compound & symmetry & system & theory & remark & result & experiment \\
\hline
Ba2ZrTiO6 & P4/mmm & -1% biaxial strain in the (110) plane & r2SCAN & - & electron band mass 0.66 m_0 & - \\
Mn3PtN & R-3m & +2% (10-10) biaxial strain & PBEsol & - & net magnetization 0.0 μ_B/atom & - \\
ScIn2GaO6 & R3 & - & PBE & without LO-TO splitting & highest-frequency Γ mode without LO–TO splitting 596 cm-1 & - \\
CaMnAsBi & I4/mmm & +4.5% (001) biaxial strain, out-of-plane dimension fixed & PBEsol & - & largest single-site spin moment (m_max) 3.612 μB & - \\
W3MoO12 & Pmm2 & - & PBEsol & doubtful & electron band mass 0.23 m_0 & - \\
SbI3Cl8 & P-1 & +1% uniaxial strain along [100] & r2SCAN+D3(BJ)-ATM & without LO-TO splitting & highest-frequency Γ mode without LO–TO splitting 356 cm-1 & - \\
CuPt-type InAlP2 & - & - & GFN1-xTB (tight binding) & - & mean atomic volume 24 Å³ per atom & - \\
Al3In & Pm-3m & - & LDA & - & mean atomic volume 18 Å³ per atom & - \\
AgZr2 & Fmmm & - & PBEsol & - & average DOS within approximately ±0.4 eV of the Fermi level 0.713 states/eV per atom & - \\
LaYCo4P4 & C2/m & - & SevenNet-0 (machine-learned potential) & - & Voigt–Reuss–Hill shear modulus 46.60 GPa; Young's modulus (Voigt–Reuss–Hill average) 123.7 GPa; VRH Poisson's ratio 0.327; longitudinal sound velocity v_l (polycrystalline) 5.226 km s⁻¹; S-wave velocity of the polycrystalline material 2.649 km s⁻¹; θ_D from the mean sound velocity 360.9 K & - \\
zinc-blende boron phosphide & - & +1.5% (001) biaxial strain & GFN1-xTB (tight binding) & - & min. optical phonon freq. at Γ (imag. as negative) 764.2 cm-1 & - \\
Tl2SeBr6 & Fm-3m & - & LDA & - & Voigt–Reuss–Hill shear modulus 11.98 GPa; Young's modulus (Voigt–Reuss–Hill average) 31.47 GPa; second-order elastic constant C11 38.78 GPa; second-order elastic constant C12 22.85 GPa; second-order elastic constant C44 15.74 GPa & - \\
In4NP2As & R3m & - & PET-MAD-S 1.6 (machine-learned potential) & without LO-TO splitting & highest-frequency Γ mode without LO–TO splitting 518 cm-1 & - \\
R8 Si & R-3 & +0.5% biaxial strain in the (0001) plane & SCC-DFTB (tight binding) & - & mean atomic volume 18 Å³ per atom & unstrained Si (Fd-3m): volume = 20.02 Å³/atom (298 K, diffraction) \\
ZrHfO4 & C2/m & - & HSE06 & - & calculated minimum direct band gap 6.051 eV & - \\
Ga4As3N & P-43m & - & PBEsol & - & mass density 5.548 g/cm³; average nearest-neighbor distance 2.199 angstrom; lattice parameter a 5.371 angstrom; mean distance between the nitrogen site and the 4 closest atoms 2.062 angstrom & - \\